First-principles data

crystal  space group  case  experiment  theory  remark  result
Mg2SSe  P4/mmm  (110) surface, 13.3 Å film  -  GGA-PBEsol  -  surface energy per unit area 0.4 J/m²
GeSb2Se2Te2  R3m, No. 160  ultrathin sheet, 1L  -  rev-vdW-DF2  -  mean NN distance 2.869 Å; geometric thickness (center to center of the outermost atoms) 10.77 Å; length of lattice vector a 4.126 Å
Sr2CaTeO6  P2_1/c, No. 14  -  a = 5.804, b = 5.838, c = 8.219 Å (monoclinic double perovskite, ceramic, P2_1/n setting, powder XRD, on the paper's own axes)  GGA-PBEsol  -  length of lattice vector a 5.777 Å; unit-cell edge length b 5.861 Å; length of lattice vector c 10.02 Å; conventional-cell β 125.0 °
anatase HfO2  -  neutral V_O center, 30-atom supercell, Hf-rich conditions  -  MACE-MPA-0 (machine-learned potential)  -  formation energy 0.3 eV
AlBN2  -  ultrathin sheet  -  revPBE  -  conduction band minimum below the vacuum level 1.6 eV
GeTi3O8  C222, No. 21  N_O center (site 1 of 3), doped with 4.17% nitrogen  -  r²SCAN  -  total spin moment per cell 1 μ_B; maximum spin magnetic moment on a single atom 0.533 μ_B
Y2HfSiO7(010) surface  Cm, No. 8  9.2-Å-thick slab  -  HSE06@PBE  -  VBM depth below vacuum 7.0 eV
Mg5ZnO6  C2/m  (100) surface, 12.7 Å film  -  SevenNet-l3i5 (machine-learned potential)  -  surface energy per unit area 0.9 J/m²
Sb2SSeTe  Pm  sheet, 1 layer  -  PBEsol+D3(BJ)  doubtful: it includes the strain energy of another functional's geometry  E_f -0.1 eV atom⁻¹
TiNbRu2  P4/mmm, No. 123  -  -  MACE-MPA-0 (machine-learned potential)  -  E_f -0.5 eV atom⁻¹
LiAlS2  R3m, No. 160  -  -  HSE06@PBE  -  calculated E_gap 2.6 eV
BiSbSe2Te  -  Hf substituting for Sb in a sheet, 1 in 7  -  r²SCAN  -  length of lattice vector a 4.214 Å; geometric thickness (center to center of the outermost atoms) 6.993 Å; mean distance between the dopant and its 6 nearest neighbours 2.807 Å; ΔA_atom/A_atom 1.319 %
InLiO  P4/mmm  (110) surface, 10.7 Å film  -  GGA-PBE  -  density of states within about 0.2 eV of the Fermi energy 0.175 states/eV per atom
zinc-blende Si0.5Ge0.5(110) surface  -  H-terminated 3.9 Å slab  -  WC  -  conduction band minimum below the vacuum level 2.7 eV
ordered Sn0.75Ge0.25O2  Immm, No. 71  Sb_Sn center (site 1 of 2), 1 in every 6 substituted  -  MACE-MPA-0 (machine-learned potential)  -  substitution energy 1.0 eV
Co2Ni3Cu2  R3m  -  -  EAM (force field)  -  elastic tensor component C44 59.93 GPa
C54 TiSi2  Fddd  As substituting for Si, under +1% of biaxial strain in the (001) plane, 1 in 24  -  MACE-MPA-0 (machine-learned potential)  -  substitution energy 0.2 eV
NbW6  C2/m  (110) surface, 13.2 Å film  -  GGA-PBE  -  work function 4.6 eV
ZnHgSSe  Pmm2  Cl substituting for Se, under +3% of biaxial strain in the (001) plane ({001} on the underlying tetragonal axes), 25% Cl  -  PBE+D3(BJ)  -  calculated widest gap in the density of states around EF 0.201 eV; calculated energy of the lowest unoccupied state relative to the highest occupied state 0.000 eV
TiNiSi2  Pmmn  -  -  GGA-PBEsol  -  minimum optical phonon frequency ω_min at the Γ point (imaginary modes negative) 136.2 cm^-1
Al5PAs3Sb  R3m  (11-20) surface, 6.1 Å film  -  HSE  -  conduction band minimum below the vacuum level 4.8 eV
Sr2LaRuO6  R-3, No. 148  -  -  GGA-PBEsol  not the ground state  length of lattice vector a 5.998 Å; length of lattice vector c 13.97 Å
RuCuAl2  Cmme  (110) surface, 8.7 Å film  -  GGA-PBEsol  doubtful: it includes the strain energy of another functional's geometry  surface energy per unit area 1.9 J/m²
ThNi2  Fd-3m, No. 227  Pt_Ni center, 1 in every 16 substituted  -  r²SCAN  -  density of states within about 0.4 eV of the Fermi energy 0.963 states/eV per atom